{"compound": "niobium monosulfide (NbS)", "space_group": "P-6m2", "expt.": "volume = 15.55 Å³/atom (diffraction)", "method": "rev-vdW-DF2", "volume [Å3/atom]": 15.7}
{"compound": "Sc4GeO8", "space_group": "C2/m", "method": "r²SCAN+D3(BJ)", "relative permittivity εr (electronic contribution, averaged over directions)": 4.079, "mean long-wavelength refractive index": 2.020}
{"compound": "Ti4Al3", "space_group": "I4/mmm", "method": "PBEsol", "electronic DOS in a window of about ±0.2 eV centered on the Fermi energy [states/eV per atom]": 1.030, "GH [GPa]": 40.68, "isotropic Young's modulus in the Voigt–Reuss–Hill (VRH) scheme [GPa]": 108.9, "stiffness matrix element C11 [GPa]": 217.1, "stiffness matrix element C12 [GPa]": 26.94, "stiffness matrix element C13 [GPa]": 95.46}
{"compound": "Ba3ZnO", "space_group": "Pm-3m", "method": "r²SCAN", "D_calc [g/cm³]": 5.038, "⟨dNN⟩ [Å]": 2.955, "cell parameter a [Å]": 5.458, "mean distance between the barium site and the 2 closest atoms [Å]": 2.729}
{"compound": "cadmium orthostannate (Cd2SnO4)", "space_group": "Pbam", "method": "HSE06", "calculated energy band gap [eV]": 2.08}
{"compound": "Pd4Au4Ge", "space_group": "I4/mmm", "method": "PET-OMat-S (machine-learned potential)", "lowest optical phonon frequency at Γ (imaginary shown as negative) [cm-1]": 61.79}
{"compound": "chalcopyrite CuBSe2", "space_group": "I-42d", "system": "+1.5% biaxial strain in the (001) plane, other dimensions held", "method": "r²SCAN+D3(BJ)", "calculated energy band gap [eV]": 1.67}
{"compound": "Sc2AlIn", "space_group": "Fm-3m", "system": "keeping the Sc2ZnIn lattice", "method": "BEEF-vdW", "electronic DOS in a window of about ±0.2 eV centered on the Fermi energy [states/eV per atom]": 0.532, "average electron speed at the Fermi level [10⁵ m/s]": 2.765}
{"compound": "Pb3SnS4", "space_group": "C2/m", "system": "biaxially strained by -1.5% in the (001) plane", "method": "SevenNet-l3i5 (machine-learned potential)", "lowest optical phonon frequency at Γ (imaginary shown as negative) [cm-1]": -26.01}
{"compound": "RbCdAs", "space_group": "P4/nmm", "system": "keeping the KCdAs lattice", "method": "r²SCANh", "calculated minimum vertical band gap [eV]": 1.289}
{"compound": "MoP", "space_group": "P-6m2", "expt.": "a = 3.23, c = 3.2 Å (WC type), density = 7.5 g/cm³", "method": "r²SCAN", "cell parameter a [Å]": 3.236, "c-axis lattice parameter [Å]": 3.180, "D_calc [g/cm³]": 7.309, "⟨dNN⟩ [Å]": 2.453, "average bond length from P to its 6 closest atoms [Å]": 2.453}
{"compound": "Fe2Co2NiPt3", "space_group": "Fmmm", "method": "EAM (force field)", "B0 [GPa]": 198}
{"compound": "AuLi", "space_group": "P213", "system": "on the lattice of AuZn", "method": "SG4", "electronic DOS in a window of about ±0.2 eV centered on the Fermi energy [states/eV per atom]": 0.239}
{"compound": "In4GaN5", "space_group": "R-3m", "method": "HSE06", "B0 [GPa]": 200}
{"compound": "HgSnCl6", "space_group": "R-3", "method": "HSE06", "volume [Å3/atom]": 26.1}
{"compound": "WRu2Cu", "space_group": "P4/mmm", "system": "keeping the WPt2Cu lattice", "method": "WC", "electronic DOS in a window of about ±0.2 eV centered on the Fermi energy [states/eV per atom]": 1.267}
{"compound": "TaPt2", "space_group": "Cmcm", "system": "-0.75% axial strain in the [100] direction", "method": "r²SCAN", "remark": "without LO-TO splitting", "maximum zone-center phonon frequency (no LO-TO splitting) [cm-1]": 184}
{"compound": "MgHg2ZnTe4", "space_group": "R3m", "method": "HSE06", "volume [Å3/atom]": 33.3}
{"compound": "Ba2FeWO6", "space_group": "Fm-3m", "method": "PET-OMat-S (machine-learned potential)", "remark": "without LO-TO splitting", "maximum zone-center phonon frequency (no LO-TO splitting) [cm-1]": 763}
{"compound": "lithia (Li2O)", "space_group": "P42/mnm", "system": "+0.75% axial strain in the [100] direction", "method": "PET-MAD-S 1.6 (machine-learned potential)", "energy relative to the unstrained structure [meV per atom]": 0.050, "stress along the uniaxial loading direction (positive for tension) [GPa]": 0.247}
{"compound": "WIr", "space_group": "Cmmm", "system": "keeping the VIr lattice", "method": "HSE06", "calculated energy band gap [eV]": 0.00}
{"compound": "TaHfMo2P4", "space_group": "Amm2", "system": "on the lattice of TaNbMo2P4", "method": "r²SCAN", "e-ph coupling constant": 0.179, "mean free path of electrons at 300 K [nm]": 11.43}
{"compound": "WMo2S5Se", "space_group": "P3m1", "method": "GFN1-xTB (tight binding)", "remark": "doubtful: it relaxed to a cell whose proportions differ from the given one's by over 8%", "volume [Å3/atom]": 17.5}
{"compound": "SnSi3", "space_group": "P-4m2", "system": "at 1 GPa", "method": "PBEsol", "volume [Å3/atom]": 22.9}